Calculated properties

Task: estimate the rev-vdW-DF2 result for W2Mo2SeTe7 in P3m1, trigonal (-2% biaxial strain in the (0001) plane).
Answer: volume per atom 24 Å³ per atom

Q: What does vdW-DF-C09 give for MnNi2Cu2 in I4/mmm, tetragonal?
A: The electronic DOS in a window of about ±0.2 eV centered on the Fermi energy is 1.219 states/eV per atom, the spin polarization near the Fermi level is -42.46 % and the maximum atom-resolved spin moment is 2.709 μB.

Q: What does DFT (PBEsol) give for AuCu3-type ScIn3 in Pm-3m, cubic?
A: The electronic DOS in a window of about ±0.2 eV centered on the Fermi energy is 0.476 states/eV per atom and the average Fermi velocity is 6.407 10⁵ m/s.

Task: estimate the MACE-MPA-0 (machine-learned potential) result for GeV2C2Sn in P3m1, trigonal.
Answer: bulk modulus 105 GPa

Q: What does DFT (PBE) give for c-BP (+0.75% biaxial strain in the (001) plane)?
A: The E(ε) − E(0) is 1.551 meV atom⁻¹ and the direction-averaged in-plane stress σ_ip (positive for tension) is 2.783 GPa.

Task: estimate the revPBE result for TiSiC2 in P3m1, trigonal (-0.8% biaxial strain in the (11-20) plane) (remark: doubtful: the k-points may have missed a band edge, or a crossing of bands).
Answer: calculated bandgap energy 1.1 eV

Q: What does DFT (PBEsol) give for Pt3NiAl4 in R3, rhombohedral (+2.4% biaxial strain in the (0001) plane, other dimensions held)?
A: The calculated bandgap energy is 0.0 eV.

Q: What does DFT (PBEsol) give for PdNi7 in P2/m, monoclinic (-1.5% biaxial strain in the (001) plane)?
A: The volume per atom is 11 Å³ per atom.

Task: estimate the DFT (PBEsol) result for HfVO4 in P4/mmm, tetragonal (at 6 GPa).
Answer: ΔV/V -2.094 %

Task: estimate the DFT (PBE) result for Hf2WMoN4 in C2/m, monoclinic.
Answer: electronic DOS in a window of about ±0.2 eV centered on the Fermi energy 0.252 states/eV per atom

Q: What does DFT-LDA give for Pb2SeTe in P3m1?
A: The lowest optical phonon frequency at Γ (imaginary shown as negative) is 29.67 1/cm.

Task: estimate the PET-OMat-S (machine-learned potential) result for MgCuO2 in P3m1, trigonal (remark: without LO-TO splitting).
Answer: highest optical phonon frequency at Γ 553 1/cm

Task: estimate the PBE+U result for CuMnO3 in R-3, rhombohedral.
Answer: a-axis lattice constant 5.029 Å and lattice parameter c 13.78 Å

Q: What does DFT (PBEsol) give for VMoN2 in P-3m1, trigonal (P-3m1 order with 12% unlike pairs)?
A: The electronic DOS in a window of about ±0.4 eV centered on the Fermi energy is 0.387 states/eV per atom and the E − E(P3m1 order, 12% unlike pairs) is 1.694 meV atom⁻¹.

Task: estimate the PET-OMat-S (machine-learned potential) result for Li2TaOsO6 in R3 (+2.4% biaxial strain in the (0001) plane, other dimensions held).
Answer: E(ε) − E(0) 10.74 meV atom⁻¹ and direction-averaged in-plane stress σ_ip (positive for tension) 6.428 GPa

Task: estimate the CHGNet 0.3.0 (machine-learned potential) result for PbZnTe2 in I4/mcm, tetragonal (at 8 GPa).
Answer: volume per atom 25 Å³ per atom

Q: What does r2SCAN meta-GGA give for TiSiO4 in P21 (remark: doubtful)?
A: The effective mass of electrons is 2.29 m₀.

Task: estimate the HSE06@PBE result for a free-standing 2D crystal of Ga4TeSeS2 (remark: doubtful).
Answer: CBM depth below vacuum 3.5 eV

Task: estimate the r2SCAN meta-GGA result for HfAg5Sn2 in Pmm2, orthorhombic (-1% biaxial strain in the (100) plane).
Answer: calculated bandgap energy 0.0 eV

Task: estimate the r2SCAN meta-GGA result for NaBeSb in P63/mmc, hexagonal (-2.4% biaxial strain in the (0001) plane).
Answer: calculated minimum direct band gap 1.823 eV

Q: What does PET-MAD-S 1.6 (machine-learned potential) give for BaSrMg4As4 in P-3m1, trigonal?
A: The volume per atom is 26 Å³ per atom.

Q: What does DFT (PBE) give for HfTi6C7 in R-3m (at 12 GPa)?
A: The volume per atom is 10 Å³ per atom.

Q: What does MEAM (force field) give for MnFe2Ni3 in P4/mmm, tetragonal?
A: The bulk modulus is 173 GPa.

Q: What does PET-OMAD-S (machine-learned potential) give for LaPdGa6 in P4/mmm, tetragonal (-1.2% biaxial strain in the (110) plane)?
A: The E(ε) − E(0) is 1.493 meV atom⁻¹ and the direction-averaged in-plane stress σ_ip (positive for tension) is -1.071 GPa.

Q: What does r2SCAN meta-GGA give for AgGaO2 in P3m1?
A: The lowest optical phonon frequency at Γ (imaginary shown as negative) is 21.58 1/cm.

Q: What does DFT (PBEsol) give for YGdO3 in P3m1, trigonal?
A: The volume per atom is 14 Å³ per atom.

Task: estimate the DFT (PBE) result for LaYAl2O6 in I-42m, tetragonal (+1.6% uniaxial strain along [100]) (remark: doubtful).
Answer: directionally averaged hole effective mass (harmonic mean) 1.070 m₀

Q: What does DFT (PBEsol) give for MgSiAs2 in I-42d (on the lattice of MgSiP2)?
A: The calculated minimum direct band gap is 0.713 eV.
Measurements on unstrained MgSiAs2 (I-42d) find a band gap of 1.83 eV.

Task: estimate the PET-OMat-S (machine-learned potential) result for FeWSn2 in P21.
Answer: formation enthalpy 0.4 eV/atom

Task: estimate the SCAN result for BaPt5 in P6/mmm, hexagonal (+1.5% biaxial strain in the (0001) plane).
Answer: electronic DOS in a window of about ±0.2 eV centered on the Fermi energy 0.526 states/eV per atom

Q: What does r2SCAN meta-GGA give for TiRu3O8 in C2/m, monoclinic (-1% uniaxial strain along [001])?
A: The a-axis lattice constant is 9.123 Å, the length of lattice vector b is 6.118 Å, the lattice parameter c is 4.503 Å, the crystallographic density D_x is 6.331 g/cc, the mean nearest-neighbor separation is 1.939 Å and the smallest first-neighbour distance of oxygen is 1.936 Å.

Q: What does PBE+D3(BJ) give for Sn3Ge3N8 in P-6, hexagonal?
A: The effective mass of electrons is 0.18 m₀.